In the lab, unstrained BN (hexagonal, P63/mmc) shows a band gap of 6.4 eV (approximate). With HSE06@PBE, we obtain for BN (space group Fmm2) (-1.2% biaxial strain in the (010) plane) a calculated electronic band gap of 4.7 eV.
Experimentally, SiO2 (amorphous, fused silica) has a band gap of 9.0 eV (298 K). With PBE+D3, we obtain for SiO₂ (silicon dioxide) (space group No. 15) a calculated electronic band gap of 5.8 eV.
Calculations on Ni2AsBr (space group P-4m2) (+3.6% uniaxial strain along [100], other dimensions held) with WC yield a calculated electronic band gap of 0.0 eV.
When InAs0.50Sb0.50 (alloy, zinc blende, F-43m) is measured, the band gap is 0.11 eV (film, 5 K, magneto-infrared transmission). With B3PW91, we obtain for In₂AsSb (space group No. 156) (at 4.5 GPa) a calculated electronic band gap of 0.0 eV.
Calculations on Ba₂HgB₂O₆ (space group No. 166) (at 5 GPa) with PBE0@PBE yield a calculated electronic band gap of 4.1 eV.
Calculations on SiSn (space group F-43m) (-1% uniaxial strain along [111]) with rSCAN yield a calculated electronic band gap of 0.6 eV.
Calculations on intermetallic Mo₂PtNi (space group No. 10) with DFT (PBE) yield a calculated electronic band gap of 0.0 eV.
Calculations on CsCl-type CuZr (-1% uniaxial strain along [110]) with DFT-LDA yield a calculated electronic band gap of 0.0 eV.
With HSE06@PBE, we obtain for the gallium telluride Ga₇Te₁₀ (space group No. 155) (at 4 GPa) a calculated electronic band gap of 1.5 eV.
With HSE06@PBE, we obtain for BeCl₂ (beryllium chloride) (space group No. 72) (on the lattice of BeBr2) a calculated electronic band gap of 7.6 eV.
With PW91, we obtain for the hafnium tin oxide HfSnO₄ (space group No. 30) a calculated electronic band gap of 2.4 eV.
Calculations on the barium lead tin oxide BaPbSn₂O₆ (space group No. 123) with HSE06@PBE yield a calculated electronic band gap of 2.9 eV.
With DFT (PBEsol), we obtain for AsMn2SbO6 (space group R3m) (+3% biaxial strain in the (0001) plane) a calculated electronic band gap of 0.0 eV.
Calculations on InAlO3 (space group R3c) with HSE06@PBE yield a calculated electronic band gap of 3.8 eV.
Calculations on intermetallic NbMoRh₆ (space group No. 187) with r2SCAN meta-GGA yield a calculated electronic band gap of 0.0 eV.
With DFT (PBE), we obtain for VPd3 (space group Fmmm) a calculated electronic band gap of 0.0 eV.
With DFT-LDA, we obtain for the barium copper tungsten oxide Ba₂CuWO₆ (space group No. 225) (+2.4% shear strain between [110] and [001]) a calculated electronic band gap of 0.0 eV.
As measured, LiNbO3 (R3c) has a band gap of 3.88 eV (UV absorption edge). With DFT (PBE), we obtain for ferroelectric LN (space group No. 161) a calculated electronic band gap of 3.6 eV.
Measurements on BaTiO3 (P4mm) find a band gap of 3.3 eV (n-type). With GW (G₀W₀@PBE), we obtain for BaTiO₃ (barium titanium oxide) (space group No. 6) (+1.5% biaxial strain in the (001) plane, other dimensions held) a calculated electronic band gap of 3.2 eV.
As measured, ZnS (F-43m) has a band gap of 3.8 eV (zincblende, direct). With HSE06@PBE, we obtain for zinc-blende ZnS a calculated electronic band gap of 3.4 eV.
In the lab, SnSe2 (P-3m1) shows a band gap of 1.0 eV (n-type). Calculations on 1T-tin(IV) selenide (+1.5% uniaxial strain along [1-100], other dimensions held) with r2SCAN+rVV10 yield a calculated electronic band gap of 0.8 eV.
Calculations on HfSnS₂Se₂ (space group No. 156) with optB88-vdW yield a calculated electronic band gap of 0.6 eV.
Calculations on Zr₃Si₃N₈ (space group No. 146) (+2.4% biaxial strain in the (0001) plane, other dimensions held) with vdW-DF-C09 yield a calculated electronic band gap of 2.3 eV.
Calculations on SnGeC₁₄ (space group No. 115) (+1% biaxial strain in the (001) plane, other dimensions held) with HSE06 hybrid DFT yield a calculated electronic band gap of 2.8 eV.
With mBJ, we obtain for α-SnCN₂H₅I₃ (space group No. 38) (+1.5% uniaxial strain along [010]) a calculated electronic band gap of 1.1 eV.
Calculations on PbAl2ZrO6 (space group R32) with vdW-DF-C09 yield a calculated electronic band gap of 2.1 eV.
Calculations on InAl3B2N6 (space group P3m1) (on the lattice of GaAl3B2N6) with HSE06@PBE yield a calculated electronic band gap of 2.3 eV.
Calculations on palmierite-type Sr₃P₂O₈ with WC yield a calculated electronic band gap of 5.6 eV.
In experiments on ZnGa2Se4 (phase not stated), the band gap is 2.2 eV (298 K, approximate; structure uncertain). Calculations on ZnGa₂Se₄ (zinc gallium selenide) (space group No. 40) with GLLB-SC yield a calculated electronic band gap of 1.7 eV.
With PW91, we obtain for Na₃YBr₆ (sodium yttrium bromide) (space group No. 225) a calculated electronic band gap of 3.1 eV.
With PBE+D3(BJ), we obtain for AgSnTeSe (space group No. 160) a calculated electronic band gap of 0.0 eV.
Calculations on GeSi3 (space group P-4m2) with HSE06 hybrid DFT yield a calculated electronic band gap of 0.9 eV.